When F2Mn (space group No. 62) is calculated with r²SCAN+U+rVV10, the density is 3.80 g/cc and the formation energy ΔEcp relative to the most competing phases is 62 meV/atom. In the lab, F2Mn (P42/mnm) shows a density of 4 g/cm³. We ran PBE on Br6Cr2Cs3I3 (space group No. 160) and found that its formation enthalpy is -1.16 eV per atom. When ClF7Ge2 (space group No. 8) is calculated with r²SCAN+D4, the density is 2.99 g/cc. When AgCl6CoPd (space group No. 8) is calculated with r²SCAN+U (remark: the magnetic order is undecided), the max. atomic moment is 2.65 μ_B and the energy of the lowest non-ferromagnetic order relative to the ferromagnetic state is 0.0 meV per magnetic atom. We ran r2SCAN on AlCuHf (space group No. 63) and found that its max. atomic moment is 0.38 μ_B, its saturation magnetization is 0.00 T, its magnitude of the spin polarisation of the Fermi-level density of states is 0.0 % and its energy of the lowest non-ferromagnetic order relative to the ferromagnetic state is -3 meV per magnetic atom. When F5LiMn2 (space group No. 63) is calculated with r²SCAN+U, the net magnetic moment μ is 0.00 μB/atom. When Ga2Li5 (space group No. 12) is calculated with r2SCAN, the net magnetic moment μ is 0.00 μB/atom. When pyrochlore Y2Ti2O7 (space group Fd-3m) (compare: structure) is calculated with LDA, the V_LDA is 11.23 Å3/atom and the LDA formation energy is -3.716 eV per atom. In experiments on it, the volume is 11.70 Å³/atom (293 K, diffraction) and the formation enthalpy is -3874 kJ/mol (298 K). When SrFe2As2 (space group I4/mmm) is calculated with r2SCAN, the net magnetic moment μ is 0.00 μB/atom. We ran r2SCAN on KRu2O5(OH) (space group Cc) and found that its net magnetic moment μ is 0.00 μB/atom. When HMn2O4 (space group No. 12) is calculated with r²SCAN+U, the density is 4.03 g/cc and the formation energy ΔEcp relative to the most competing phases is 28 meV/atom. We ran PBE on F3OTa (space group No. 63) and found that its V/N is 15.6 Å3/atom. When CoLi2Si3 (space group No. 166) is calculated with r2SCAN, the formation enthalpy is -0.20 eV per atom. When BrGaSe (space group No. 31) is calculated with r²SCAN+rVV10, the V/N is 27.4 Å3/atom. When BaP2N4 (space group Ima2) is calculated with r2SCAN, the net magnetic moment μ is 0.00 μB/atom. When TiSi2 (space group P6422) is calculated with r2SCAN, the V/N is 14.0 Å3/atom. In the lab, TiSi2 (Fddd) shows a volume of 14.14 Å³/atom (diffraction). When La4Si2Bi (space group I-42d) is calculated with r2SCAN, the net magnetic moment μ is 0.00 μB/atom. We ran PBE on B2 ScPt (space group Pm-3m) and found that its net magnetic moment μ is 0.00 μB/atom. When CuLu2PS2 (space group No. 12) is calculated with r2SCAN, the density is 6.92 g/cc, the formation energy ΔEcp relative to the most competing phases is 38 meV/atom and the cohesive energy (E_coh) is 5.32 eV per atom. We ran PBE on HY (space group No. 164) and found that its max. atomic moment is 0.38 μ_B, its saturation magnetization is 0.00 T, its magnitude of the spin polarisation of the Fermi-level density of states is 0.0 % and its energy of the lowest non-ferromagnetic order relative to the ferromagnetic state is -2.6 meV per magnetic atom. When N2O6S5 (space group No. 1) is calculated with r²SCAN+D4, the density is 2.20 g/cc and the formation energy ΔEcp relative to the most competing phases is 264 meV/atom. We ran r2SCAN on HHo3Mg3Pd3 (space group No. 38) and found that its formation enthalpy is -0.66 eV per atom. We ran PBE on LiMgNi2O4 (space group No. 74) and found that its max. atomic moment is 1.54 μ_B, its saturation magnetization is 0.48 T, its magnitude of the spin polarisation of the Fermi-level density of states is 100 % and its energy of the lowest non-ferromagnetic order relative to the ferromagnetic state is 0.0 meV per magnetic atom. When FeGaO3 (space group No. 33) is calculated with r²SCAN+U, the V/N is 9.6 Å3/atom.